## Co2Pd2GeSi [P4mm]
r2SCAN results
remark: doubtful
wavenumber of the lowest-lying optical phonon at the Brillouin zone centre (negative if imaginary): -449.2 cm⁻¹

## hexagonal AcCsSe₂ [P6₃/mmc, hexagonal]
r2SCAN results
modulus of rigidity (Hill average): 17.08 GPa
Young's modulus E in the Hill approximation: 43.30 GPa
elastic tensor component C11: 56.85 GPa
elastic tensor component C12: 21.27 GPa
elastic tensor component C13: 18.44 GPa

## YAl3O6 [R-3]
MACE-MPA-0 (machine-learned potential) results
enthalpy of formation: -3.14 eV atom⁻¹

## orthorhombic MnEr₂BaO₅ [Immm, orthorhombic]
r2SCAN results
average volume per atom: 14.0 Å^3/atom

## CuWS2Se2 [P-3m1]
rev-vdW-DF2 results
mean density of states in a window of roughly ±0.2 eV centred on E_F: 0.781 states/eV per atom

## rhombohedral Ga₃Co₂Fe₃ [R3m, rhombohedral], P = 3 GPa
PBEsol results
a-axis lattice constant: 3.978 Å
lattice parameter c: 19.57 Å
theoretical density: 9.188 g/cm3
⟨d_NN⟩: 2.412 Å
mean first-shell distance ⟨R⟩ for the Ga site: 2.516 Å

## tetragonal NiAg₂W₃ [P4/mmm, tetragonal]
PBEsol results
bulk modulus K: 234 GPa

## orthorhombic AgCu [Pmma, orthorhombic]
PBEsol results
wavenumber of the lowest-lying optical phonon at the Brillouin zone centre (negative if imaginary): 77.91 cm⁻¹
589 nm reflectivity: 70.09 %
RI at 589 nm: 1.185
extinction coefficient k at 589 nm: 3.328
extinction coefficient k at 193 nm: 1.337

## rhombohedral Al₂Ga₃N₄P [R3m, rhombohedral]
MS-B86bl results
computed band gap E_g: 0.00 eV

## tetragonal CoIrFe₄Si₂ [P4̄m2, tetragonal]
PET-OMat-S (machine-learned potential) results
enthalpy of formation: -0.35 eV atom⁻¹

## C5FeO5 [C2/c], at 2 GPa
r2SCAN+D3(BJ) results
computed band gap E_g: 3.76 eV

## monoclinic Sn₂Cd₂AsSb₃ [C2, monoclinic], -2.25% biaxial strain parallel to (100)
HSE06 results
computed E_g (direct): 0.194 eV

## TaSSe, two-dimensional (2D) nanosheet, +3% uniaxial strain along the shortest lattice vector, other dimensions fixed
PET-OMat-S (machine-learned potential) results
E_strain: 7.703 meV per atom
uniaxial stress (tension positive): 2.430 N/m

## tetragonal Zn₂GaFe₃ [P4/mmm, tetragonal]
r2SCAN results
remark: doubtful: the cell is unstable against strain in DFT
elastic tensor component C11: 129.2 GPa
elastic tensor component C12: 159.9 GPa
elastic tensor component C13: 79.64 GPa
elastic tensor component C33: 240.9 GPa
elastic tensor component C44: 27.42 GPa

## monoclinic RuMoTa₄C₂N₄ [Cm, monoclinic], +1% biaxial strain parallel to (001)
LAK results
mean density of states in a window of roughly ±0.4 eV centred on E_F: 0.400 states/eV per atom

## tetragonal InFe₂Ti [P4/mmm, tetragonal]
PBEsol results
enthalpy of formation: -0.10 eV atom⁻¹

## orthorhombic HfGeO₄ (hafnium germanate) [Pmmn, orthorhombic]
PBEsol results
average volume per atom: 10.4 Å^3/atom
measured: HfGeO4 (I41/a): volume 10.34 Å³/atom (diffraction)

## Li3MoO3Br3 [R3]
HSE06 results
computed band gap E_g: 3.24 eV

## WPt2Al4 [R-3m]
MACE-MPA-0 (machine-learned potential) results
bulk modulus K: 185 GPa

## tetragonal Mg₄K₂Cs₂Sb₃As [I4mm, tetragonal]
PBEsol results
enthalpy of formation: -0.61 eV atom⁻¹

## tetragonal In₇AgBa₂ [P4̄m2, tetragonal]
r2SCAN results
a-axis lattice constant: 4.935 Å
lattice parameter c: 12.04 Å
theoretical density: 6.719 g/cm3
⟨d_NN⟩: 3.066 Å

## rhombohedral Ni₃Se₄ (trinickel tetraselenide) [R3̄m, rhombohedral], constrained to the Pt₃Se₄ lattice
r2SCAN+rVV10 results
mean density of states in a window of roughly ±0.2 eV centred on E_F: 0.522 states/eV per atom

## Ag5Cu3 [Amm2], -0.8% uniaxial strain along [010]
r2SCAN results
longest Ag bond length in the first coordination shell: 3.200 Å
mean lateral strain ε_lat: 0.306 %

## tetragonal Al₃Co₂Fe [I4/mmm, tetragonal], ordered I4/mmm structure with 67% unlike-atom pairs
LDA results
bulk modulus K: 209 GPa

## trigonal V₃ZrS₅Te₃ [P3m1, trigonal]
r2SCAN+D3(BJ) results
enthalpy of formation: -0.90 eV atom⁻¹

## C2H6S6 [P21/c]
rVV10 results
average volume per atom: 16.2 Å^3/atom

## Mn3Pt5 [P4/mmm]
r2SCAN results
remark: not the ground state
bulk modulus K: 195 GPa

## chalcopyrite lithium indium diselenide
PBEsol results
enthalpy of formation: -0.84 eV atom⁻¹

## Ag3PS4 [Pmn21], +6.75% shear strain between [001] and [010]
B3LYP results
computed band gap E_g: 2.59 eV
measured: unstrained Ag3PS4 (Pmn21): band gap 2.43 eV (powder, diffuse reflectance)

## K2HfBr5I [I4mm]
r2SCAN+rVV10 results
median energy of optical transitions: 7.883 eV

## rhombohedral Ga₃Rh₄Sc [R3̄m, rhombohedral]
HSE06 results
computed band gap E_g: 0.00 eV

## K2TaAlO6 [I4/mmm]
HSE06 results
mean density of states in a window of roughly ±0.4 eV centred on E_F: 0.478 states/eV per atom